Computed values

* Cu3In2Pd4 [C2/m, no. 12]: r²SCAN lattice parameter a 8.254 Å, unit-cell edge length b 4.068 Å, unit-cell parameter c 8.198 Å, density 10.46 g/cm^3, average nearest-neighbor distance ⟨dNN⟩ 2.646 Å, conventional unit cell angle β 102.7 degrees
* IrPt4NiSi4 [Pm]: r²SCAN lattice parameter a 3.173 Å, unit-cell edge length b 7.414 Å, unit-cell parameter c 6.287 Å, density 13.27 g/cm^3, average nearest-neighbor distance ⟨dNN⟩ 2.437 Å, average distance from Ir to its 9 nearest neighbors 2.619 Å
* LiSnSr [P-6m2, no. 187]: r²SCAN lattice parameter a 5.068 Å, unit-cell parameter c 3.844 Å, density 4.143 g/cm^3, average nearest-neighbor distance ⟨dNN⟩ 3.117 Å, average distance from Li to its 3 nearest neighbors 2.926 Å
* Mo3S2Se6Ti [P3m1, no. 156], Ta replacing Mo (TaMo) (site 2 of 3), 1 out of 12: r2SCAN+rVV10 lattice parameter a 3.322 Å, unit-cell parameter c 25.58 Å, average bond length at the dopant site (6 nearest neighbors) 2.555 Å, ΔV_atom/V_atom 0.298 %
* Sn4Zr5 [P63/mcm, no. 193], Ti replacing Zr (TiZr) (7-fold site), 1 out of 20: r²SCAN lattice parameter a 8.788 Å, unit-cell parameter c 5.963 Å, average bond length at the dopant site (7 nearest neighbors) 2.950 Å, ΔV_atom/V_atom -0.676 %
* CdPbSe4Sn2 [Cccm, no. 66]: r²SCAN lattice parameter a 8.498 Å, unit-cell edge length b 11.89 Å, unit-cell parameter c 8.494 Å, density 6.758 g/cm^3, average nearest-neighbor distance ⟨dNN⟩ 2.914 Å, average distance from Cd to its 6 nearest neighbors 2.946 Å
* AgBr3Pb [Pm, no. 6]: r²SCAN lattice parameter a 6.019 Å, unit-cell edge length b 4.448 Å, unit-cell parameter c 7.514 Å
* cubic potassium hexabromoiridate(IV): r²SCAN lattice parameter a 10.30 Å, density 4.564 g/cm^3, average nearest-neighbor distance ⟨dNN⟩ 2.737 Å, shortest interatomic contact 2.479 Å [experimental value: a = 10.264 Å (single crystal, 200 K, single-crystal X-ray diffraction)]
* Al7Ti [P2/m, no. 10], Ta replacing Ti (TaTi), 1 out of 4: r²SCAN lattice parameter a 4.926 Å, unit-cell edge length b 2.859 Å, unit-cell parameter c 9.216 Å, average bond length at the dopant site (12 nearest neighbors) 2.831 Å, ΔV_atom/V_atom 0.164 %
* Y2PtPd3In2 [P3m1], Cd substituting for In (next to 6 Pd), 1 in 8: r²SCAN lattice parameter a 4.570 Å, unit-cell parameter c 8.951 Å, average bond length at the dopant site (6 nearest neighbors) 2.765 Å, ΔV_atom/V_atom -0.070 %
* As2PS3Y6 [P-1, no. 2], Se replacing S (SeS) (site 2 of 2), 1 out of 9: r²SCAN lattice parameter a 4.012 Å, unit-cell edge length b 8.018 Å, unit-cell parameter c 8.966 Å, average bond length at the dopant site (6 nearest neighbors) 2.895 Å, ΔV_atom/V_atom 0.732 %
* Y2Pd4CuGa3 [C222]: r²SCAN lattice parameter a 5.685 Å, unit-cell edge length b 5.687 Å, unit-cell parameter c 11.09 Å
* BPtRh2Sc [P2/m, no. 10], Ag replacing Pt (AgPt), 1 out of 6: r²SCAN lattice parameter a 4.148 Å, unit-cell edge length b 4.127 Å, unit-cell parameter c 4.128 Å, average bond length at the dopant site (2 nearest neighbors) 2.099 Å, ΔV_atom/V_atom 0.624 %
* IK2LaO6 [Fm-3m, no. 225], N replacing O (NO), dopant: N, 16.7%: r²SCAN lattice parameter a 8.567 Å, avg. dopant–NN distance 1.945 Å, ΔV_atom/V_atom 2.562 %
* La3O12SrTi4 [Pmm2, no. 25], Cl replacing O (ClO) (site 2 of 6), 1 out of 24: r²SCAN lattice parameter a 5.575 Å, unit-cell edge length b 8.024 Å, unit-cell parameter c 5.618 Å, average bond length at the dopant site (2 nearest neighbors) 2.327 Å, ΔV_atom/V_atom 3.379 %
* Al4InP4Sb [R3m, no. 160]: r²SCAN lattice parameter a 4.028 Å, unit-cell parameter c 49.44 Å